Calculations on tetragonal S$_2$W (P4$_2$/mnm, no. 136) with PET-OMAD-S (machine-learned potential) (remark: without LO-TO splitting) yield a top zone-centre optical mode of 499 1/cm. In the lab, S2W (P63/mmc) shows a highest zone-centre phonon of 438 cm⁻¹ (at 300 K, by infrared reflectance, on a pressed pellet).

With PBE+D3(BJ), we obtain for tetradymite-type Sb$_2$SeTe$_2$ (R$\bar{3}$m, no. 166) (+0.75% [11$\bar{2}$0] uniaxial strain) (remark: without LO-TO splitting) a top zone-centre optical mode of 178 1/cm. As measured, unstrained Sb2SeTe2 (rhombohedral tetradymite-type, R-3m) has a highest zone-centre phonon of 168 cm⁻¹ (300 K, polarised micro-Raman).

With GFN1-xTB (tight binding), we obtain for CuPt-ordered In2PAs (R3m) (-2% biaxial strain in the (0001) plane) (remark: without LO-TO splitting) a top zone-centre optical mode of 342 1/cm.

Calculations on orthorhombic GeHfO$_8$SiZr (Imm2, no. 44) with SevenNet-0 (machine-learned potential) (remark: without LO-TO splitting) yield a top zone-centre optical mode of 795 1/cm.

With MACE-MPA-0 (machine-learned potential), we obtain for hexagonal CoInSn$_2$ (P$\bar{6}$m2, no. 187) (remark: without LO-TO splitting) a top zone-centre optical mode of 190 1/cm.

With r²SCAN, we obtain for zinc-blende GaP (uniaxially strained by +2% along [110], zero transverse strain) (remark: without LO-TO splitting) a top zone-centre optical mode of 358 1/cm. In the lab, unstrained GaP (zincblende, F-43m) shows a highest zone-centre phonon of 365 cm⁻¹ (quoted experimental phonon frequency).

Calculations on PbGe7 (Pmm2) with PET-OMat-S (machine-learned potential) (remark: without LO-TO splitting) yield a top zone-centre optical mode of 264 1/cm.

Calculations on tetragonal HfO$_4$Ti (I$\bar{4}$m2, no. 119) (+2% [001] uniaxial strain) with RPBE (remark: without LO-TO splitting) yield a top zone-centre optical mode of 648 1/cm.